First-principles data

With r2SCAN meta-GGA, we obtain for Mo3Pt2Ta3 (R32) an incompressibility of 259 GPa.

With DFT (PBEsol), we obtain for BAl4Sb5 (I-4) a c13 of 44.83 GPa, a c33 of 95.07 GPa, a c44 of 43.41 GPa, a ν (Hill average) of 0.262, a Vickers hardness H_V from an empirical formula of 5.193 GPa and a speed of sound (longitudinal, polycrystalline) of 4.838 km s⁻¹.

With DFT (PBEsol), we obtain for AgPt5 (P4/mmm) an atomic volume of 15.3 A^3/atom.

Calculations on NiSi (nickel monosilicide) (P63/mmc) with WC yield a calculated E_gap of 0.00 eV. When NiSi (Pnma) is measured, the band gap is 0 eV (a metal, no gap).

With r2SCAN meta-GGA, we obtain for AlCu3Y2 (Cm) an average DOS within approximately ±0.2 eV of the Fermi level of 0.598 states/eV per atom, an isotropically averaged Drude plasma energy of 3.388 eV and an orientationally averaged ρλ figure of merit of 17.55 10⁻¹⁶ Ω m².

With HISS+SOC, we obtain for Bi2F8KRb (C2/m) a calculated E_gap of 5.98 eV.

With DFT (PBEsol), we obtain for BiInO3 (Pna21) (+1.5% biaxial strain in the (010) plane, other dimensions held) a lowest zone-center optical phonon frequency (negative if imaginary) of 60.34 cm⁻¹.

With DFT (PBEsol), we obtain for K2AuH5 (I4mm) a θ_D from the mean sound velocity of 198.4 K.

With PET-MAD-S 1.6 (machine-learned potential), we obtain for InTe2Y (Amm2) (remark: doubtful: this method may have relaxed the cell to another structure than the given one) a lowest zone-center optical phonon frequency (negative if imaginary) of 37.17 cm⁻¹.

With HSE12, we obtain for Pb2MnTeO6 (Fm-3m) (remark: not the ground state) a magnetic moment per atom of 0.50 Bohr magnetons per atom.

Calculations on AgCaSi2Zn (I-4m2) (+3% equibiaxial strain in (001), other strain components zero) with HSEsol yield a calculated E_gap of 0.00 eV.

Calculations on GeTe2 (germanium ditelluride) (Fdd2) (+3% equibiaxial strain in (001), other strain components zero) with DFT (PBEsol) (remark: without LO-TO splitting) yield a highest phonon wavenumber at q = 0 (without LO–TO splitting) of 246 cm⁻¹.

Calculations on Ag2I4Te (I4/m) with HSE06 hybrid DFT yield a calculated E_gap of 2.46 eV.

With PET-OMAD-S (machine-learned potential), we obtain for GeTiO4 (Cmmm) (remark: without LO-TO splitting) a highest phonon wavenumber at q = 0 (without LO–TO splitting) of 788 cm⁻¹.

With r2SCAN meta-GGA, we obtain for Mo2NbTi (Pm) an average DOS within approximately ±0.2 eV of the Fermi level of 0.993 states/eV per atom, a mean Fermi speed of 4.139 10⁵ m/s, an isotropically averaged Drude plasma energy of 6.273 eV and an orientationally averaged ρλ figure of merit of 6.693 10⁻¹⁶ Ω m².

With PET-OMAD-S (machine-learned potential), we obtain for Li3Sb (lithium antimonide) (Immm) an incompressibility of 33 GPa.

With r2SCAN meta-GGA, we obtain for delta′-NbN (P63/mmc) (-1.6% uniaxial strain along [0001]) an average DOS within approximately ±0.2 eV of the Fermi level of 0.186 states/eV per atom, a mean Fermi speed of 4.818 10⁵ m/s, an isotropically averaged Drude plasma energy of 3.341 eV, an intraband plasma energy for polarisation parallel to the basal plane of 3.130 eV, a Drude ħω_p (c-axis component) of 3.726 eV and an orientationally averaged ρλ figure of merit of 22.70 10⁻¹⁶ Ω m². When NbN (Fm-3m) is measured, the plasma energy is 7.17 eV (film, 295 K, Drude-Lorentz fit to published optical spectra) and the plasma energy is 8.89 eV (film, Drude-Lorentz fit to a published dielectric function).

With PET-MAD-S 1.6 (machine-learned potential), we obtain for Au2Ti3Zr3 (R32) an incompressibility of 119 GPa.

With r2SCAN meta-GGA, we obtain for normal spinel magnesium aluminate (uniaxial strain ∥ [111]: +1.2%) a static dielectric constant ε_0 of 8.1. Experiment gives unstrained MgAl2O4 (spinel, Fd-3m) a static permittivity of 8.4 (single crystal, 298 K, at 1 MHz).

Calculations on hexagonal magnesium diboride with DFT (PBEsol) yield an atomic volume of 9.5 A^3/atom. When MgB2 (P6/mmm) is measured, the volume is 9.68 Å³/atom (diffraction).

With vdW-DF2, we obtain for F4O2Rb2W (C2/m) a calculated lowest direct bandgap of 2.164 eV.

Calculations on Cl5Cs2GeI (I4mm) (+0.75% equibiaxial strain in (110)) with optB88-vdW yield a calculated E_gap of 1.07 eV.

Calculations on Mg2Cd3ZnO6 (C2) with SevenNet-l3i5 (machine-learned potential) yield an E_form of -1.55 eV per atom.

With DFT (PBEsol), we obtain for Cu2LiS4Sb (I-4) an atomic volume of 19.5 A^3/atom.

With DSH, we obtain for BeLi2Sb2Zn (P-4m2) a calculated E_gap of 1.31 eV.

With r2SCAN+SOC, we obtain for Al2N2RuTi3 (P3m1) an average DOS within approximately ±0.2 eV of the Fermi level of 0.613 states/eV per atom.

With r2SCAN+D3(BJ)-ATM, we obtain for Ge2N2O (Cmc21) (uniaxial strain ∥ [010]: +3%) (remark: without LO-TO splitting) a highest phonon wavenumber at q = 0 (without LO–TO splitting) of 915 cm⁻¹.

Calculations on Hg3STe4Zn2 (Cm) with DFT (PBEsol) (remark: without LO-TO splitting) yield a highest phonon wavenumber at q = 0 (without LO–TO splitting) of 287 cm⁻¹.

Calculations on MoTi3 (Immm) with HSE06 hybrid DFT yield an average DOS within approximately ±0.2 eV of the Fermi level of 0.869 states/eV per atom and a mean Fermi speed of 3.470 10⁵ m/s.

Calculations on Cd2SeTe2Zn (I-4m2) with DFT (PBEsol) (remark: without LO-TO splitting) yield a highest phonon wavenumber at q = 0 (without LO–TO splitting) of 185 cm⁻¹.

With r2SCAN meta-GGA, we obtain for CaGa2Si2 (P63/mmc) (remark: doubtful) an average DOS within approximately ±0.2 eV of the Fermi level of 0.354 states/eV per atom.

Calculations on KTl2TaO4 (Cm) with DD-RSH-CAM yield a calculated lowest direct bandgap of 5.003 eV.